W2NbCN2 (Pm)
functional: MACE-MPA-0 (machine-learned potential)
remark: without LO-TO splitting
top optical phonon: 616 cm-1

wurtzite AlN, +2% axial strain in the [11-20] direction
functional: PET-MAD-S 1.6 (machine-learned potential)
remark: without LO-TO splitting
top optical phonon: 729 cm-1
expt.: AlN (F-43m): highest zone-centre phonon 646 cm⁻¹ (film, infrared spectroscopic ellipsometry)

trigonal GeSSe (P3m1)
functional: DFT (LDA)
remark: without LO-TO splitting
top optical phonon: 354 cm-1

hexagonal AgCu2Al (P-6m2)
functional: EAM (force field)
remark: without LO-TO splitting
top optical phonon: 266 cm-1

tetragonal Ag2YInSe4 (I-4)
functional: SevenNet-l3i5 (machine-learned potential)
remark: without LO-TO splitting
top optical phonon: 209 cm-1

Pb2BiTaO6 (P4/mmm)
functional: SevenNet-0 (machine-learned potential)
remark: without LO-TO splitting
top optical phonon: 762 cm-1

rhombohedral HgPbSTe (R3m)
functional: PET-OMat-S (machine-learned potential)
remark: without LO-TO splitting
top optical phonon: 166 cm-1

monoclinic Li5NbO5 (C2/m)
functional: SevenNet-l3i5 (machine-learned potential)
remark: without LO-TO splitting
top optical phonon: 697 cm-1

orthorhombic CaMgCo2Al8 (Cmmm)
functional: PET-OMat-S (machine-learned potential)
remark: without LO-TO splitting
top optical phonon: 463 cm-1

2H-WSe2 (P63/mmc), -2% biaxial strain in the (0001) plane
functional: GFN1-xTB (tight binding)
remark: without LO-TO splitting
top optical phonon: 318 cm-1
expt.: unstrained WSe2 (P63/mmc): highest zone-centre phonon 310 cm⁻¹ (resonant Raman scattering)

cubic Fe3Al (Fm-3m), external pressure of 2.5 GPa
functional: PET-OMat-S (machine-learned potential)
remark: without LO-TO splitting
top optical phonon: 363 cm-1

monoclinic CdSCl (P2_1/m)
functional: PET-OMat-S+D3(BJ) (machine-learned potential)
remark: without LO-TO splitting
top optical phonon: 334 cm-1

rhombohedral ordered LiTa0.5Nb0.5O3 (R-3)
functional: DFT (r2SCAN)
remark: without LO-TO splitting
top optical phonon: 901 cm-1

wurtzite GaSb (P63mc), -0.5% uniaxial strain along [11-20]
functional: PW91
remark: without LO-TO splitting
top optical phonon: 217 cm-1
expt.: unstrained GaSb (zinc blende, F-43m): highest zone-centre phonon 225.6 cm⁻¹ (Raman scattering)

monoclinic ordered SnS0.25Se0.25Te0.5 (Pm)
functional: rVV10
remark: without LO-TO splitting
top optical phonon: 239 cm-1

cubic perovskite NaTaO3, +1% equibiaxial strain in (001)
functional: DFT (LDA)
remark: without LO-TO splitting
top optical phonon: 613 cm-1